Simulation summary

formula & space group & theory & result & experiment \\
\hline
Li3CrO3F & P2/m & r2SCAN+U & volume 8.0 Å³/atom & - \\
Rb2TeO3 & P21/c & r²SCAN & volume 22.4 Å³/atom & Rb2TeO3 (C2/m): volume = 22.73 Å³/atom (diffraction) \\
MgAlSbTe & R3m & r2SCAN+rVV10 & energy of formation -0.58 eV/atom & - \\
Au3Cd5 & I4/mcm & r2SCAN+rVV10 & highest plasma frequency of any direction 5.14 eV; difference between the highest and the lowest plasma frequency 0.01 eV & - \\